Simulation summary

When Cr3S2 (I4/mmm) is calculated with r2SCAN+D3(BJ), the theoretical density is 5.411 g/cm^3, the average distance from each atom to its closest neighbor is 2.357 Å, the a is 2.947 Å, the unit-cell edge length c is 15.56 Å and the Cr-site bond distance averaged over the first neighbor shell is 2.573 Å.
We ran r2SCAN+D3(BJ)-ATM on ClCsF6 (R-3) and found that its lowest zone-center optical phonon frequency (negative if imaginary) is 72.74 cm^-1, its mean electronic dielectric constant ε∞ is 2.454, its directionally averaged long-wavelength refractive index is 1.567 and its optical anisotropy Δn (ne − no) is 0.015.
When ferroelectric LiTaO3 (R3c) is calculated with r²SCAN, the a is 5.137 Å, the unit-cell edge length c is 13.80 Å, the theoretical density is 7.453 g/cm^3, the average distance from each atom to its closest neighbor is 1.936 Å, the shortest bond length from Ta to its first coordination sphere is 1.911 Å and the longest Ta bond length in the first coordination shell is 2.073 Å. In the lab, LiTaO3 (R3c) shows a = 5.152, c = 13.777 Å (ferroelectric R3c, 300 K, hexagonal setting, powder XRD) and a density of 7450 kg/m³ (single crystal, trigonal 3m).
We ran PET-OMat-S (machine-learned potential) on CoNiPtSi3 (R3m) and found that its ΔEf is -0.36 eV/atom.
When O6PbSr2Ti (C2/m) is calculated with PBEsol, the CBM effective mass is 0.39 m0.
When F5InSn (Immm) ((001)-plane biaxial strain: +1.5%, cell clamped out of plane) is calculated with r2SCAN+SOC, the computed smallest direct gap is 3.373 eV.
When AlNb (Cmcm) is calculated with r²SCAN (remark: without LO-TO splitting), the highest-frequency Γ mode without LO–TO splitting is 475 cm^-1.
When FeMn3B2 (Fmm2) is calculated with r²SCAN (remark: without LO-TO splitting), the highest-frequency Γ mode without LO–TO splitting is 633 cm^-1.
We ran PET-OMat-S (machine-learned potential) on Ag4InSr (F-43m) and found that its lowest zone-center optical phonon frequency (negative if imaginary) is 43.06 cm^-1.
We ran SevenNet-l3i5 (machine-learned potential) on BBr2Ca2O3Rb (R32) and found that its lowest zone-center optical phonon frequency (negative if imaginary) is 21.29 cm^-1.
When MgZn3Si2O8 (Cm) is calculated with r²SCAN, the hole effective mass (harmonic mean over directions) is 1.241 m0 and the highest Γ-point phonon frequency of the simulation cell is 841.9 cm^-1.
We ran PBEsol on Sr4IrAu (P4/mmm) and found that its a is 5.159 Å, its unit-cell edge length c is 7.364 Å, its theoretical density is 6.268 g/cm^3, its average distance from each atom to its closest neighbor is 3.131 Å and its mean Ir–neighbor distance (8 nearest neighbors) is 3.112 Å.
We ran EAM (force field) on AuNi4 (C2/m) and found that its B0 is 139 GPa.
When Ca2I6Pb (C2/m) is calculated with rVV10, the mean atomic volume is 41.3 Å³/atom.
We ran PBEsol on In5Mg2Ni4Sn (P-42m) and found that its B0 is 85 GPa.
When Al2HfMg (P4/mmm) (constrained to the HfZnAl2 lattice) is calculated with PBEsol, the ρ(300 K) is 5.5 μΩ cm.
When AlIn2NSb2 (P3m1) is calculated with r²SCAN, the mean atomic volume is 26.0 Å³/atom.
When c-BN (ε_[001] = +2%, uniaxial) is calculated with r²SCAN, the mean atomic volume is 6.0 Å³/atom. As measured, unstrained BN (F-43m) has a volume of 5.91 Å³/atom (diffraction).
When L12 Pt3Ni (Pm-3m) (+4.5% shear strain between [110] and [001]) is calculated with r2SCAN+SOC (remark: doubtful), the magnetic moment per atom is 0.40 μ_B/atom.
When PdSnZr (P6_3mc) is calculated with AM05, the electronic DOS in a window of about ±0.2 eV centered on the Fermi energy is 0.287 states/eV per atom.
When Cl2CsCu (P4/nmm) is calculated with PBEsol, the CBM effective mass is 0.31 m0.
When AgAl2LiSe3Te (Cm) is calculated with HSE06, the theoretical density is 4.382 g/cm^3, the average distance from each atom to its closest neighbor is 2.485 Å, the a is 7.922 Å, the b-axis lattice constant is 8.110 Å, the unit-cell edge length c is 7.405 Å and the β (conventional cell) is 121.8 degrees.
When CaCs2Te2 (Ibam) is calculated with LDA, the mean atomic volume is 45.8 Å³/atom.
We ran r²SCAN on Br2O2Sr2Zn (C2/m) and found that its mean electronic dielectric constant ε∞ is 3.500 and its directionally averaged long-wavelength refractive index is 1.871.